crystal, space group, system, method, calculated bandgap [eV], lab value
Pb₂ZrHfO₆, P4mm, lattice parameters set to Pb₂ZrTiO₆ values, HSE06, 3.23, -
rutile titanium(IV) oxide, -, under uniaxial strain of -2% in the [001] direction, GW (G0W0 from PBE), 3.27, "unstrained TiO2 (rutile, P42/mnm): band gap 3.05 eV"
Sn3Si5, P-43m, "+2.4% uniaxial strain along [111], other dimensions held", B3LYP, 1.49, -
ordered Sn₀.₂₅Ge₀.₇₅, P-3m1, ε_biax = +0.8% in the (0001) plane, RPBE, 0.00, -
Rb₂AgInCl₆ double perovskite, -, -, HSE06@PBE, 2.36, -
ZrSi₅C₃Ge₃, P3m1, -, PBEsol, 0.00, -
CuGaSeTe, I2₁2₁2₁, -, PBEsol, 0.22, "CuGaSeTe (I-42d): band gap 1.5 eV (film, optical transmittance and reflectance)"
W3Mn3Pt2, P-6m2, -1.5% biaxial strain in the (11-20) plane, PBE, 0.00, -